First-principles data

## RbAgInCl6 (space group C2, no. 5)
LDA results
computed bandgap: 0.0 eV

## Zr3NbC2N2(11-20) (space group R-3m, no. 166), 8.1 Å thick film
HSE06 results
computed bandgap: 0.0 eV

## Cr2GaC (chromium gallium carbide) (space group R3m, no. 160)
PBEsol+DMFT results
computed bandgap: 0.0 eV
lab value: Cr2GaC (Cr2AlC type, P63/mmc): band gap 0 eV (a metal, no gap)

## ScZrZn2, film with its surfaces parallel to the (010) planes, ≈14-Å-thick layer, film plane {110} in the underlying cubic frame
optB88-vdW results
computed bandgap: 0.0 eV

## Hf (hafnium) (space group Im-3m, no. 229)
PBEsol results
computed bandgap: 0.0 eV
lab value: Hf (P63/mmc): band gap 0 eV (a metal, no gap)

## PbGeTeO6 (space group P312, no. 149)
PBEsol results
computed bandgap: 2.0 eV

## KYO2(11-20) (space group P63/mmc, no. 194), 5.1 Å thick film
r²SCAN results
computed bandgap: 2.1 eV

## TlCdCrCl6(11-20) (space group P312, no. 149), 13.0 Å thick film
HSE06 results
computed bandgap: 3.1 eV